DFT results

LaO3Y (P3m1), (0001) biaxial strain, ε = -2.25%
functional: DFT-r2SCAN
volume per atom: 14.7 A^3/atom

P2Si2TaV (P4mm)
functional: DFT-HSE06
volume per atom: 13.9 A^3/atom

ordered CdS0.25Se0.25Te0.5 (R3m), (0001) biaxial strain, ε = -1%
functional: DFT-HSE06
volume per atom: 30.7 A^3/atom

CsCl-type CoFe
functional: DFT (LDA)
volume per atom: 10.6 A^3/atom
measured: volume = 11.66 Å³/atom (diffraction)

Zr2InC (R3m)
functional: PET-OMAD-S (machine-learned potential)
volume per atom: 17.9 A^3/atom

Ni2Sc3Zn (P4/mmm)
functional: DFT-HSE06
volume per atom: 16.7 A^3/atom

Al2InNP2 (Imm2), at 2 GPa
functional: DFT-PBEsol
volume per atom: 17.8 A^3/atom

Ga2AlP2As (I-4m2), -1.5% biaxial strain in the (001) plane
functional: DFT-PBEsol
volume per atom: 20.7 A^3/atom

MgPbCdSnTe4 (P2/m)
functional: SG4
volume per atom: 29.1 A^3/atom

C4CaO4 (I41/amd)
functional: BEEF-vdW
volume per atom: 14.1 A^3/atom

C6NbSi5 (P3m1)
functional: GFN1-xTB (tight binding)
volume per atom: 11.7 A^3/atom

Ca2CdO3 (P-3m1)
functional: DFT-r2SCAN
volume per atom: 13.5 A^3/atom

Cu2Mo (C2/c)
functional: MACE-MPA-0 (machine-learned potential)
volume per atom: 13.3 A^3/atom

GaInN4SnZn (Pm)
functional: optB88-vdW
volume per atom: 14.1 A^3/atom

GaNiRhZr (F-43m)
functional: MACE-MPA-0 (machine-learned potential)
volume per atom: 15.3 A^3/atom

Hf3ZrPd8 (Immm)
functional: DFT-PBEsol
volume per atom: 16.6 A^3/atom